lanarkite-type Pb2O(SeO4) / an optimally tuned hybrid (PBE-based, with a spin-orbit correction) / calculated Eg^dir − Eg (optimally tuned hybrid): 0.32 eV
Bi2HgO2Se2 (C2/m) / HSE06+D3 / enthalpy of formation: -0.76 eV per atom
I4 Tl1 Y1 (P21/c) / r2SCAN meta-GGA / calculated density: 4.87 g/cm^3 / energy relative to the most stable decomposition products: 49 meV/atom / atomization energy per atom: 3.18 eV per atom
As1 Au1 Ca1 (P63/mmc) / r2SCAN meta-GGA / enthalpy of formation: -1.00 eV per atom
Pb1 Rb1 (C2/c) / r2SCAN meta-GGA / enthalpy of formation: -0.35 eV per atom
I1 La1 Os1 (P-3m1) / r2SCAN+rVV10 / average volume per atom: 31.6 A^3/atom
Li11Ni2N5 (Cm) / r2SCAN meta-GGA / maximum atomic magnetic moment μ_max: 1.13 μ_B / μ_0M_s: 0.00 T / energy change from FM to the most stable non-FM ordering: -4 meV per magnetic atom
H4 Ni1 Sr2 (Pnma) / r2SCAN meta-GGA / enthalpy of formation: -0.56 eV per atom
TlCuMnTe2 (I-4m2) / r2SCAN+rVV10 / calculated bandgap energy: 0.57 eV
H1 Na1 (P63/mmc) / DFT (PBE) / shear modulus of elasticity: 9.5 GPa / Young's modulus E: 24 GPa
Cu1 Ga1 Ge1 Ni5 (Pmm2) / r2SCAN meta-GGA / net magnetic moment μ: 0.00 μB per atom
Ba1 Li2 O4 Ti1 (I-42m) / HSE06 hybrid DFT / calculated Eg (direct): 6.30 eV / calculated density: 4.12 g/cm^3 / energy relative to the most stable decomposition products: 32 meV/atom
B1 Na1 O2 (P21/c) / HSE06 hybrid DFT / calculated Eg (direct): 7.07 eV
Cs2 Se3 (Cmc21) / the RPA on the volume (on PBEsol's orbitals) / equilibrium volume V0 within the random phase approximation (RPA): 37.96 A^3/atom; vs observed: volume 37.86 Å³/atom (diffraction)
B1 F4 Na1 (I-42m) / HSE06 hybrid DFT / calculated bandgap energy: 10.11 eV
K1 Ni1 O2 (C2/c) / r2SCAN meta-GGA / calculated bandgap energy: 0.72 eV
AgBiS2 (R-3m) / HSE06 hybrid DFT / calculated Eg (direct): 1.92 eV / calculated density: 7.07 g/cm^3 / energy relative to the most stable decomposition products: 20 meV/atom; vs observed: AgBiS2 (matildite, P-3m1): density 6.99 g/cm³ (calculated from X-ray cell)
B1 Cl2 Cs1 O3 Zn2 (R32) / r2SCAN+rVV10 / shear modulus of elasticity: 12 GPa / Young's modulus E: 34 GPa
As5 Mg6 Se5 Zr4 (P-3m1) / r2SCAN+rVV10 / net magnetic moment μ: 0.00 μB per atom
O4 Se1 Te1 (Ima2) / r2SCAN meta-GGA / enthalpy of formation: -0.90 eV per atom
Cu1 Eu1 In4 (Cmcm) / r2SCAN meta-GGA / maximum atomic magnetic moment μ_max: 6.86 μ_B / μ_0M_s: 0.00 T / Fermi-level spin polarization magnitude: 0.0 % / energy change from FM to the most stable non-FM ordering: -4 meV per magnetic atom
Na2Nb2V2O11 (P1) / a learned potential, on a structure that the potential relaxed and DFT didn't / volume after relaxation with a machine-learning interatomic potential instead of DFT: 13.63 A^3/atom / E_f (MLIP energy and geometry, not DFT-relaxed): -2.535 eV per atom / MLIP energy above competing phases (MLIP-relaxed structure, no DFT relaxation): 57 meV/atom
B3 C1 Y1 (Cmmm) / r2SCAN meta-GGA / shear modulus of elasticity: 115 GPa / Young's modulus E: 278 GPa
NbOI2 (C2) / HSE06+D3 / average volume per atom: 25.7 A^3/atom